With LDA, we obtain for a (11-20)-oriented surface of indium aluminum arsenide In$_2$AlAs$_3$ [P3m1, no. 156] (8.5 Å thin film) an electron affinity χ of 4.30 eV.

Calculations on a (110)-oriented surface of zirconium tantalum carbide ZrTaC$_2$ [P4/mmm, no. 123] (9.2 Å thin film) with PBE yield a mean nearest-neighbour (NN) spacing of 2.214 angstrom, a slab thickness d between the centres of the outermost atoms of 6.944 angstrom and a minimum atomic pair distance r$_{min}$ of 2.077 angstrom.

With PBE, we obtain for substitutional In on the Zn site (site 3 of 5) in cadmium zinc sulfide CdZn$_5$S$_6$ [P3m1, no. 156] (1-in-15 replacement) (remark: doubtful: the moment doesn't fit the electron count, so bands are partly filled on this k-mesh) a net μ$_{spin}$ per cell of 0.875 μ_B and a highest spin moment of any atom of 0.224 μ_B.

With r2SCAN, we obtain for a (111)-oriented surface of Ba [Fm-3m, no. 225] (3.6 Å thin film) a surface formation energy of 0.35 J m⁻².

Calculations on a neutral N interstitial in SiGe2N4 [I-42d] (28-atom cell, from the pure elements) with PBEsol yield a ΔE$_f$ of 4.08 eV.

Calculations on the Rh-Co-Ru compound Rh$_3$Co$_2$Ru$_7$ [P-62m, no. 189] with PBEsol yield a magnetic moment of 0.08 Bohr magnetons per atom.

With PBEsol, we obtain for Si substituting for P (site 5 of 5) in LiP5 [Pna21] (1 in 20) (remark: doubtful: it includes the strain energy of another functional's geometry) a substitutional energy of 1.34 eV.

Calculations on NaTaS$_2$O [P4/mmm, no. 123] with SevenNet-l3i5 (machine-learned potential) yield a volume per atom of 18.7 A^3/atom.

Calculations on the (001) surface of CdSe [Fm-3m] (17.2 Å film) with PBEsol+D3(BJ) (remark: doubtful: it includes the strain energy of another functional's geometry) yield a surface formation energy of 0.65 J m⁻².

With PBEsol, we obtain for a (11-20)-oriented surface of tantalum niobium carbide TaNbC [P3m1, no. 156] (6.2 Å thin film) a surface formation energy of 3.64 J m⁻².

Calculations on ordered Ta$_{0.25}$Nb$_{0.75}$As$_{0.5}$P$_{0.5}$ [Cm, no. 8] with PBEsol yield an average DOS within approximately ±0.4 eV of the Fermi level of 0.253 states/eV per atom.

Calculations on a (11-20)-oriented surface of ordered Mg$_{0.5}$Cd$_{0.5}$Te [R3m, no. 160] (6.9 Å thin film) with r2SCAN yield a surface formation energy of 0.35 J m⁻².

Calculations on Ba$_2$F$_2$BrCl [P4mm, no. 99] with PBE0@PBE yield a theoretical maximum bandgap in the neighbourhood of the Fermi energy of 7.124 eV and a theoretical E$_{LUMO}$ − E$_{HOMO}$ of 7.124 eV.

With r2SCAN, we obtain for a (11-20)-oriented surface of Zr$_2$CN [R-3m, no. 166] (8.2 Å thin film) an average DOS within approximately ±0.2 eV of the Fermi level of 0.297 states/eV per atom.

With PBE+D3(BJ), we obtain for a sheet of In3Se2S [Cm] (2 layers) an electron affinity χ of 4.58 eV.

With MACE-MPA-0 (machine-learned potential), we obtain for the tantalum iron bismuth antimonide Ta$_4$Fe$_4$Bi$_3$Sb [P-43m, no. 215] an E$_f$ of 0.16 eV/atom.

With LDA, we obtain for a (110)-oriented surface of scandium aluminum nitride Sc$_2$AlN$_3$ [I4/mmm, no. 139] (11.0 Å thin film) an electron affinity χ of 3.41 eV.

With r2SCAN+rVV10, we obtain for a neutral Al vacancy in AlSb [I-4m2] (under +1.6% of biaxial strain in the (001) plane, 54-atom cell) (remark: doubtful: the moment doesn't fit the electron count, so bands are partly filled on this k-mesh) a net μ$_{spin}$ per cell of 0.752 μ_B and a highest spin moment of any atom of 0.056 μ_B.

Calculations on Sb substituting for Ge (site 2 of 2) in GeSi6 [Cm] (1 in 6) with r2SCAN yield a substitutional energy of 1.26 eV.

With PBEsol, we obtain for a (010)-oriented surface of titanium niobium silicide TiNbSi$_4$ [Amm2, no. 38] (7.0 Å thin film) a WF of 4.60 eV.

With MACE-MPA-0 (machine-learned potential), we obtain for a (010)-oriented surface of ordered Cd$_{0.25}$Zn$_{0.75}$O [Cm, no. 8] (8.3 Å thin film) a surface formation energy of 0.75 J m⁻².

With LAK, we obtain for As$_2$FeAlO$_6$ [R3m, no. 160] a magnetic moment of 0.50 Bohr magnetons per atom.

With LDA, we obtain for KHF$_2$ [I4/mcm, no. 140] a volume per atom of 12.1 A^3/atom. As measured, KHF2 (I4/mcm) has a volume of 13.68 Å³/atom (diffraction).

With BLYP, we obtain for a (111)-oriented surface of Lu-In compound LuIn$_3$ [Pm-3m, no. 221] (7.8 Å thin film) a WF of 3.36 eV.